## Mg2PtSn [P63/mmc]
LDA results
cell volume per atom: 18.9 Å3/atom

## AuNaSe [F-43m, no. 216]
PBEsol results
cell volume per atom: 21.6 Å3/atom

## AlInBeTe4 [I-4, no. 82]
r²SCAN results
cell volume per atom: 31.1 Å3/atom

## Mo2Si [I4/mcm]
PET-MAD-S 1.6 (machine-learned potential) results
cell volume per atom: 14.3 Å3/atom

## Y2CaO4 [Cmcm, no. 63]
PET-OMAD-S (machine-learned potential) results
cell volume per atom: 13.8 Å3/atom

## Ca2O2BrCl2 [C2/m]
vdW-DF3-opt2 results
cell volume per atom: 21.0 Å3/atom

## Mg2SiSe4 [Fd-3m, no. 227]
r2SCAN+D3(BJ) results
cell volume per atom: 21.8 Å3/atom

## Si6GeC5 [P31m, no. 157]
PET-OMat-S (machine-learned potential) results
cell volume per atom: 11.9 Å3/atom

## ZrW2Si2 [P4/mbm]
BEEF-vdW results
cell volume per atom: 15.9 Å3/atom

## K4SeSO6 [P3m1, no. 156], -1% biaxial strain parallel to (0001)
r²SCAN results
cell volume per atom: 18.2 Å3/atom

## KO2F2 [C2/m, no. 12]
PBEsol results
cell volume per atom: 17.2 Å3/atom

## Al2ZrSr2BaO9 [P-3m1, no. 164]
HSE06 results
cell volume per atom: 12.2 Å3/atom

## MoHfB2 [Amm2, no. 38]
PBEsol results
cell volume per atom: 11.2 Å3/atom

## GaAlRh3Fe [I4/mmm, no. 139]
PBEsol results
cell volume per atom: 13.1 Å3/atom

## BaMgGa3 [F222]
LDA results
cell volume per atom: 22.3 Å3/atom

## CsNaCdS2 [P3m1]
MS2 results
cell volume per atom: 28.5 Å3/atom

## Li2MgSiTe4 [I-42m, no. 121]
optB88-vdW results
cell volume per atom: 30.8 Å3/atom

## GaS (gallium monosulfide) [R-3m, no. 166], ε_[0001] = -1%, uniaxial
r2SCAN+rVV10 results
cell volume per atom: 21.5 Å3/atom
lab value: unstrained GaS (P63/mmc): volume 21.57 Å³/atom (diffraction)

## ZrMg2N2 [P-3m1, no. 164]
HISS results
cell volume per atom: 13.6 Å3/atom

## InAg2 [R3m, no. 160]
r²SCAN results
cell volume per atom: 19.4 Å3/atom

## Ni2AgIn3 [Cmmm]
MACE-MPA-0 (machine-learned potential) results
cell volume per atom: 19.4 Å3/atom

## W2S3Te [Pm, no. 6]
optPBE-vdW results
cell volume per atom: 21.1 Å3/atom

## LiGaS2 [I-42d]
r²SCAN results
remark: doubtful: two programs disagree under PBEsol
cell volume per atom: 20.0 Å3/atom
lab value: LiGaS2 (Pna21): volume 19.90 Å³/atom (diffraction)

## Ti3Ge [Pm-3n, no. 223]
SevenNet-l3i5 (machine-learned potential) results
cell volume per atom: 16.0 Å3/atom

## CaNiCuSi2 [I-4m2]
SOGGA11 results
cell volume per atom: 17.0 Å3/atom

## TaZr3N4 [Pmm2, no. 25]
PET-OMat-S (machine-learned potential) results
cell volume per atom: 11.7 Å3/atom

## elpasolite caesium silver bismuth chloride, -1.6% biaxial strain parallel to (001)
rev-vdW-DF2 results
cell volume per atom: 31.2 Å3/atom
lab value: unstrained Cs2AgBiCl6 (Fm-3m): volume 31.43 Å³/atom (293 K, diffraction)

## Sc2IrCo [Fm-3m]
LDA results
cell volume per atom: 15.0 Å3/atom

## Zr2SiAsTe2 [P-4m2], +2.25% biaxial strain in the (001) plane
r2SCAN+D3(BJ) results
cell volume per atom: 23.5 Å3/atom

## Li2O (dilithium oxide) [Fm-3m, no. 225], -4.5% biaxial strain parallel to (110)
r²SCAN results
cell volume per atom: 7.4 Å3/atom
lab value: unstrained Li2O (Fm-3m): volume 8.18 Å³/atom (diffraction)

## GaCu2BSe4 [I-4, no. 82]
PBEsol results
cell volume per atom: 19.0 Å3/atom

## BiInRb2I6 [R3, no. 146], P = 1 GPa
PBEsol results
cell volume per atom: 43.1 Å3/atom